Calculated properties

When NaSrIn3P4 (P-43m) (+3% biaxial strain in the (001) plane) is calculated with PBE, the volume per atom is 29 A^3/atom.

When ZnHg2MgO4 (Pmmm, no. 47) (at 8 GPa) is calculated with r2SCAN, the volume per atom is 12 A^3/atom.

Experiment gives Zn2SrSb2 (P-3m1) a volume of 27.06 Å³/atom (diffraction). When Zn2SrSb2 (P-3m1, no. 164) is calculated with PBEsol, the volume per atom is 26 A^3/atom.

When ScAlP2 (P3m1) (at 2 GPa) is calculated with LDA, the volume per atom is 22 A^3/atom.